Calculated properties

GaAlO₃ in R3c, rhombohedral, neutral antisite Al on the Ga sublattice (AlGa), calculated in a cell of 40 atoms / DFT-PBEsol / computed largest energy gap near the Fermi level 3.993 eV / computed electronic gap between occupied and empty levels 3.993 eV [experimental value: GaAlO3 (alloy, R-3c): band gap 6.45 eV (film, XPS energy-loss onset)]
K2NiF4-type barium orthoplumbate, F-on-O substitution (FO) (2-fold site), x_F = 5% / DFT-PBE / a-axis lattice constant 4.391 Å / c-axis length 13.54 Å / average nearest-neighbor distance at the doped site 2.565 Å / change in cell volume per atom 1.616 %
Ni₂CuAl in Pmm2, orthorhombic / EAM (force field) (remark: doubtful: it relaxed to a cell whose proportions differ from the given one's by over 8%) / K0 73 GPa
1T-hafnium disulfide / DFT-HSE06 / computed bandgap 1.61 eV [experimental value: band gap 1.96 eV (n-type)]